- Ge<sub>3</sub>Si<sub>11</sub> (space group No. 160), under uniaxial strain of +0.8% in the [1-100] direction: hybrid DFT (HSE06) computed band gap 1.05 eV
- Ge5Sb3 (space group Pm-3m): vdW-DF computed band gap 0.00 eV
- Co<sub>2</sub>RuSi<sub>2</sub> (space group No. 139), ε<sub>biax</sub> = +1% in the (001) plane: mBEEF computed band gap 0.00 eV
- Sr4GeSe5 (space group I4), on the lattice of Ca4GeSe5: MS2 computed band gap 2.01 eV
- GaAl3Bi4 (space group P-4m2), on the lattice of GaAl3Sb4: hybrid DFT (HSE06) computed band gap 0.44 eV
- ordered Hf<sub>0.75</sub>Zr<sub>0.25</sub>O<sub>2</sub> (space group No. 12): hybrid DFT (HSE06) computed band gap 5.47 eV
- ordered GaSe<sub>0.5</sub>S<sub>0.5</sub> (space group No. 156), +1.5% [1-100] uniaxial strain, lateral dimensions fixed: r2SCAN+D4 computed band gap 1.64 eV
- rock salt ZrN (space group No. 225): TPSS computed band gap 0.00 eV; vs observed: band gap 0 eV (a metal, no gap)
- ordered NbAs<sub>0.25</sub>P<sub>0.75</sub> (space group No. 5), ε<sub>biax</sub> = -0.75% in the (001) plane: mBEEF computed band gap 0.00 eV
- Sr<sub>2</sub>MnSO<sub>6</sub> (space group No. 225): hybrid DFT (HSE06) (remark: not the ground state) computed band gap 3.36 eV
- half-Heusler TiIrSb, under 2 GPa: PBEsol+DMFT computed band gap 0.84 eV; vs observed: TiIrSb (F-43m) at ambient pressure: optical gap 2.4 eV (diffuse reflectance)
- CdBe<sub>4</sub>S<sub>4</sub>Se (space group No. 119): DFT (r2SCAN) computed band gap 3.24 eV
- BeCd<sub>2</sub>ZnS<sub>4</sub> (space group No. 160), under uniaxial strain of +2.4% in the [11-20] direction: MGGAC computed band gap 2.53 eV
- ZrNbGe (space group No. 129): r2SCAN+SOC computed band gap 0.00 eV
- AlCoMoNi (space group No. 47): PBEsol+DMFT computed band gap 0.00 eV
- CsNaO<sub>2</sub>Cl (space group No. 8): SOGGA computed band gap 0.00 eV
- RuAl2 (space group Fddd), at 3 GPa: hybrid DFT (HSE06) computed band gap 0.60 eV; vs observed: RuAl2 (Fddd) at ambient pressure: band gap 0.3 eV (polycrystal, 95% dense, Arrhenius fit of resistivity above 500 K)
- ordered Ta<sub>0.5</sub>Nb<sub>1.5</sub>Au (space group No. 38): DFT-LDA computed band gap 0.00 eV
- Mg2AgInSe4 (space group I-42m), +1.5% biaxial strain in the (100) plane: EV93 computed band gap 1.71 eV
- NaMg<sub>4</sub>Sb<sub>3</sub> (space group No. 166): hybrid DFT (HSE06) computed band gap 1.21 eV
- ordered K<sub>1.5</sub>Na<sub>0.5</sub>Te (space group No. 115): DFT (r2SCAN) computed band gap 2.52 eV
- ordered Mg<sub>0.25</sub>Zn<sub>0.75</sub>O (space group No. 25): TM computed band gap 1.11 eV; vs observed: Mg0.25Zn0.75O (alloy, wurtzite, P63mc): band gap 3.8 eV (film, 300 K, optical absorption)
- BeCd3S4 (space group I-42m): evGW@r2SCAN computed band gap 3.10 eV
- CdPb<sub>2</sub>Se<sub>3</sub> (space group No. 164): rMS-RPBEl computed band gap 0.55 eV
- Fe2RhAu (space group C2/m): hybrid DFT (HSE06) computed band gap 0.00 eV
- CuCN<sub>2</sub> (space group No. 63): PBEsol+DMFT computed band gap 0.00 eV
- SrHgSn (space group P63mc), -2% uniaxial strain along [0001]: hybrid DFT (HSE06) computed band gap 0.00 eV
- VRh<sub>2</sub>Ir (space group No. 123): DFT (r2SCAN) computed band gap 0.00 eV
- AuIn4AlTe8 (space group P-42m), on the lattice of AgIn4AlTe8: HISS computed band gap 1.27 eV
- ScZnGa<sub>5</sub> (space group No. 123): WC computed band gap 0.00 eV
- HfPt5Al (space group P4/mmm): hybrid DFT (HSE06) computed band gap 0.00 eV
- VMnAl<sub>2</sub> (space group No. 44): DFT-LDA computed band gap 0.25 eV